Computed values

r²SCAN run on Mg3CdSn2O8 in Imm2 finished: lattice constant a = 6.141 Å, length of lattice vector b = 6.311 Å, c = 8.769 Å
SevenNet-l3i5 (machine-learned potential) run on GaAlAsSb in No. 8, zinc atom occupying a gallium lattice site (site 1 of 3), substitution level 1/9 finished: ΔE_sub = -0.06 eV
rev-vdW-DF2 run on epsilon-InSe in P-6m2, Cl substituting for Se (site 1 of 2), 1 in 16 (remark: doubtful: the moment doesn't fit the electron count, so bands are partly filled on this k-mesh) finished: total magnetization of the cell = 0.557 μB, max. atomic spin moment ms = 0.050 μB
HSE06 run on Ti4AuGaC2(11-20) slab in No. 187, d_slab = 4.6 Å finished: computed bandgap = 0.00 eV
vdW-DF run on SiGeS4 in I41/a finished: bulk elastic modulus = 29 GPa
r²SCAN run on MnGaGe in P4/nmm, Si substituting for Ga, 1 in 8 finished: lattice constant a = 4.010 Å, c = 5.859 Å, mean dopant–neighbour distance over the 9 closest atoms = 2.676 Å, ΔV_atom/V_atom = -1.869 %
optB88-vdW run on Sr2Cu4GaSn3 in No. 115, neutral gallium on the tin site (4-fold site), supercell of 30 atoms finished: density of states within about 0.4 eV of the Fermi energy = 0.436 states/eV per atom
PBEsol run on TiCrP in P-62m finished: cell volume per atom = 12.4 A^3/atom [measured: volume = 12.96 Å³/atom (diffraction)]
HSE06 run on rhombohedral Al4C3 in No. 166, silver atom occupying an aluminum lattice site (site 1 of 2), substitution level 1/16 finished: computed energy gap between occupied and unoccupied states = 0.000 eV
HSE06+D3(BJ) run on TiTe in No. 129 finished: computed bandgap = 0.00 eV
optPBE-vdW run on Ag2Zn8Ga(001) slab in No. 12, d_slab = 19.0 Å finished: workfunction = 4.34 eV
vdW-DF-cx run on LiAgScAlSe4 in No. 82 finished: computed bandgap = 2.10 eV
HSE06 run on Mn2GeSe4 in No. 121 (remark: not the ground state) finished: magnetic moment per atom = 1.43 Bohr magnetons per atom
r²SCAN+D4 run on AgCu2O4 in No. 15, fluorine atom occupying an oxygen lattice site, substitution level 1/16 finished: ΔE_sub = -1.37 eV
LDA run on Ga3Al2PAs4 in No. 1, tellurium atom occupying an arsenic lattice site (site 4 of 4), substitution level 1/12 (remark: doubtful: it includes the strain energy of another functional's geometry) finished: ΔE_sub = 1.05 eV
BEEF-vdW run on ScRu3Sn2(10-10) slab in No. 164, d_slab = 3.9 Å finished: density of states within about 0.2 eV of the Fermi energy = 1.076 states/eV per atom
r²SCAN run on Ta3Ti2C5 in R-3m, Nb substituting for Ti, 16.7% Nb finished: lattice constant a = 3.131 Å, c = 38.23 Å, mean dopant–neighbour distance over the 6 closest atoms = 2.220 Å, ΔV_atom/V_atom = 0.651 %
HSE06 run on RbGaP(010) slab in No. 12, d_slab = 5.9 Å finished: computed lowest direct bandgap = 0.988 eV
HSE06 run on ZrNbW2N4 in P-6m2, (11-20) surface, 4.4 Å film (remark: doubtful: it includes the strain energy of another functional's geometry) finished: surface energy σ = 2.10 J/m²
SCAN run on Ba2CoWO6 in No. 225 finished: density of states within about 0.4 eV of the Fermi energy = 0.333 states/eV per atom, spin polarization P close to the Fermi level = -99.81 %, max. atomic spin moment ms = 2.644 μB [measured: ordered moment = 2 μB (cubic double perovskite, rock-salt ordered, powder, for Co, 2 K, neutron diffraction)]
PBEsol run on Hf2Ni2Sn in P42/mnm finished: density of states within about 0.4 eV of the Fermi energy = 0.470 states/eV per atom
PBEsol run on CrMn2Al in No. 123 finished: bulk elastic modulus = 221 GPa
r²SCAN0 run on Na2TeO3 in P21/c, Se substituting for O (site 3 of 3), 1 in 24 finished: computed maximum gap around the Fermi energy = 5.110 eV, computed energy gap between occupied and unoccupied states = 5.110 eV
TM run on NiAl in No. 164, gallium atom occupying an aluminum lattice site (next to 9 Al and 3 Ni), substitution level 1/27 (remark: doubtful) finished: spin polarization P close to the Fermi level = -32.88 %, max. atomic spin moment ms = 0.597 μB
HSE06 run on NaBa2RuO6, (110)-oriented film, thickness ≈ 12 Å, N substituted for the outermost O finished: max. atomic spin moment ms = 0.576 μB
HSE06 run on Ba3IrO6, (010)-oriented film, ~12 Å thick, indexed on the ordered crystal's axes, outermost O replaced by S finished: ionization potential (IP) = 4.59 eV
MACE-MPA-0 (machine-learned potential) run on LaRhNiAl2 in No. 129 finished: cell volume per atom = 18.3 A^3/atom
HISS run on VAu(100) slab in No. 11, d_slab = 5.5 Å finished: computed bandgap = 0.00 eV
AM05 run on LaGa3 in No. 194 finished: density of states within about 0.4 eV of the Fermi energy = 0.310 states/eV per atom
PBEsol run on NiAlSn in No. 216, neutral missing nickel atom, 24-site supercell, all Δμ = 0 relative to the elemental phases finished: formation energy E_f = 1.57 eV
r²SCAN run on Ta2MoAlN2 in No. 11, zirconium atom occupying a tantalum lattice site (site 1 of 2), substitution level 1/8 finished: lattice constant a = 5.994 Å, length of lattice vector b = 3.116 Å, c = 7.936 Å, mean dopant–neighbour distance over the 5 closest atoms = 2.245 Å, ΔV_atom/V_atom = 0.885 %
PBEsol run on PtPd8As2 in No. 2, neutral missing palladium atom (next to 2 As), 33-site supercell, all Δμ = 0 relative to the elemental phases finished: formation energy E_f = 1.03 eV